Computed values

Pt4Cu3Si (Im-3m) by DFT-r2SCAN -> formation energy -0.30 eV/atom
chromium orthovanadate (Cc) by r2SCAN+rVV10 -> formation energy -2.51 eV/atom
La2O(CN2)2 (C2/c) by DFT-r2SCAN -> formation energy -1.42 eV/atom
AuNiTe4 (P2/m) by DFT-r2SCAN -> formation energy -0.13 eV/atom
F12V5 (P-1) by r2SCAN+rVV10 -> formation energy -3.16 eV/atom
CuRbS (P63/mmc) by DFT-r2SCAN -> formation energy -0.80 eV/atom
bismuth telluride bromide (P21/m) by r2SCAN+D4 -> formation energy -0.53 eV/atom [expt.: BiTeBr (P3m1): formation enthalpy = -127.2 kJ/mol (298 K, from decomposition vapour pressure data)]
Th2CO2 (P-3m1) by DFT-r2SCAN -> formation energy -2.64 eV/atom
Rb2O3(ClO4) (Amm2) by DFT-HSE06 -> formation energy -0.59 eV/atom
MgMn2O6Pd (Cmmm) by r2SCAN+U -> formation energy -1.83 eV/atom
CdCl5Cs2K (Ima2) by r2SCAN+rVV10 -> formation energy -2.03 eV/atom
AgBaClO2 (Fmmm) by r2SCAN+rVV10 -> formation energy -1.65 eV/atom
Al3SbSe4 (P21/m) by r2SCAN+rVV10 -> formation energy -0.81 eV/atom
F6Rb2YbZn (Fm-3m) by DFT-r2SCAN -> formation energy -3.20 eV/atom
LiScGe2O6 (Pmc21) by DFT-r2SCAN -> formation energy -2.38 eV/atom
Sr2Mn3NiAs4 (C2/m) by DFT-r2SCAN -> formation energy -0.81 eV/atom
F6FeK3 (P21/c) by r2SCAN+U -> formation energy -2.94 eV/atom
BiGdPd5Pt (P4/mmm) by DFT-r2SCAN -> formation energy -0.52 eV/atom
magnesium manganese(III) oxide (I41/amd) by DFT-PBE -> formation energy -1.97 eV/atom
LiMo2O4 (P-1) by r2SCAN+U -> formation energy -2.00 eV/atom
potassium aluminium tungstate (P-3m1) by DFT-r2SCAN -> formation energy -2.55 eV/atom
GdN2Th (I41/amd) by DFT-r2SCAN -> formation energy -1.76 eV/atom
Mn2O6Ta (Cmmm) by r2SCAN+U -> formation energy -2.39 eV/atom
Ca5Fe3O12 (P-1) by r2SCAN+U -> formation energy -2.27 eV/atom